Computed values

compound	symmetry	case	functional	remark	result	experimental value
NbRuIrCo	Pmmm	-	GGA-PBEsol	-	density of states within about 0.2 eV of the Fermi level 0.806 states/eV per atom; mean Fermi velocity 4.172 10⁵ m/s	-
LiCuO2	P3m1	+3.6% shear strain between [11-20] and [0001]	PET-OMat-S (machine-learned potential)	-	energy relative to the unstrained cell 0.449 meV/atom; shear stress 0.532 GPa	-
tetragonal PbTiO3	P4mm	-	r²SCAN	-	static dielectric constant 40.0	static permittivity 200 (ceramic, approximate)
MgNi₂F₈	I422	-	PBE+U	-	volume 11.6 Å³/atom	-
ZrNb₂N₃	P3̄m1	under 4 GPa	GGA-PBE	-	density of states within about 0.2 eV of the Fermi level 0.393 states/eV per atom	-
LiBiBr4	-	sheet, -0.5% biaxial strain in its plane	LDA+SOC	doubtful	hole mass (harmonic mean over directions) 1.267 m_e	-
NbWO₄	Cmmm	-	revPBE	doubtful: it includes the strain energy of another functional's geometry	formation energy -1.99 eV/atom	-
NaYSeTe	R3m	-	GGA-PBE	-	calculated band gap 1.28 eV	-
Pt3NiGe2Si2	Pm	-2.4% uniaxial strain along [001]	PET-OMat-S (machine-learned potential)	-	energy relative to the unstrained cell 3.449 meV/atom; uniaxial stress, positive in tension -3.072 GPa	-
rock salt ZnO	-	biaxially strained by +1.6% in the (001) plane	rigid-ion Morse (force field)	-	energy relative to the unstrained cell 4.728 meV/atom; mean in-plane stress, positive in tension 4.990 GPa	-
K₂ClBr	R3̄m	-	GGA-PBEsol	-	calculated band gap 4.50 eV	-
1T-PtS₂	-	lattice fixed to that of PtSe₂	DFT-LDA	without LO-TO splitting	highest zone-center phonon frequency 304 cm-1	PtS2 (P-3m1): highest zone-centre phonon 343 cm⁻¹ (film, Raman)
CsBaSb₄	Pm	biaxially strained by -0.5% in the (100) plane	GGA-PBE	-	lattice constant a 5.506 Å; lattice constant b 4.295 Å; lattice constant c 10.54 Å; density 5.127 g/cm³; mean distance to the nearest neighbour 3.166 Å; shortest distance from Ba to its first shell of neighbours 3.503 Å	-
Ga₂GeSiO₇	Cm	-	optB88-vdW	-	calculated band gap 2.84 eV	-
MgCuPCl	Pmm2	under uniaxial strain of +1.5% in the [100] direction	PW91	-	density of states within about 0.2 eV of the Fermi level 0.269 states/eV per atom; mean Fermi velocity 4.536 10⁵ m/s; energy relative to the unstrained cell 0.870 meV/atom; uniaxial stress, positive in tension 0.651 GPa	-
LuNi₂B₂C	I4/mmm	under uniaxial strain of +1.5% in the [110] direction	MACE-MPA-0 (machine-learned potential)	-	energy relative to the unstrained cell 2.021 meV/atom; uniaxial stress, positive in tension 4.008 GPa	-
B1 NaH	-	biaxially strained by +1% in the (001) plane	PBE+D3(BJ)	doubtful	lowest optical phonon at the zone centre (negative if imaginary) 547.1 cm⁻¹	-
ilmenite-type SnMnO₃	R3̄	-	revPBE	-	volume 12.8 Å³/atom	volume 12.02 Å³/atom (diffraction)
PtSSe	Cm	P3m1-type ordering	GFN1-xTB (tight binding)	doubtful: it relaxed to a cell whose proportions differ from the given one's by over 8%	density of states within about 0.4 eV of the Fermi level 0.108 states/eV per atom	-
ScCu₂InO₄	P2/m	biaxially strained by +1% in the (001) plane	revPBE	-	mean electron effective mass 0.65 m_e	-
In₂PSb	P3m1	under uniaxial strain of +0.5% in the [0001] direction	SevenNet-l3i5 (machine-learned potential)	-	volume 31.7 Å³/atom	-
IrPdGeSi	Pmn2₁	-	r²SCAN	doubtful: it includes the strain energy of another functional's geometry	formation energy -0.53 eV/atom	-
GaAlN₂	P3m1	+2% (0001) biaxial strain, out-of-plane dimension fixed	PBE+D3(BJ)	-	calculated smallest direct gap 2.638 eV	-
KCuH₃	I4/mcm	biaxially strained by -1.5% in the (001) plane	PET-OMAD-S (machine-learned potential)	-	energy relative to the unstrained cell 0.845 meV/atom; mean in-plane stress, positive in tension -0.759 GPa	-
Sc₄AlInN₆	Pm	-	DFT-LDA	doubtful: it includes the strain energy of another functional's geometry	formation energy -1.98 eV/atom	-
Sc₂Se₃	R3̄m	-	PET-OMat-S+D3(BJ) (machine-learned potential)	-	bulk modulus 38 GPa	-
TaTi₂VO₈	Pmmm	lattice fixed to that of TaTi₂NbO₈	r²SCAN	-	density of states within about 0.4 eV of the Fermi level 0.318 states/eV per atom; spin polarisation near the Fermi level 70.71 %; largest spin moment on one atom 1.632 μB	-
Ag2MnGeSe4	I-42m	-	GGA-PBE	not the ground state; doubtful	density of states within about 0.2 eV of the Fermi level 0.019 states/eV per atom	-
Mg₃ZnS₄	P3m1	-	HSE06@PBE	-	calculated smallest direct gap 4.003 eV	-
HgZn₃Se₂Te₂	Pmm2	under uniaxial strain of +1.5% in the [100] direction	Stillinger-Weber (force field)	-	lowest optical phonon at the zone centre (negative if imaginary) 52.30 cm⁻¹	-
In₂GaAlAs₄	Pm	-	HSE	-	calculated band gap 0.66 eV	-
SrHg₂As₂	P3̄m1	-	PBEsol+D3(BJ)	-	density of states within about 0.2 eV of the Fermi level 0.074 states/eV per atom	-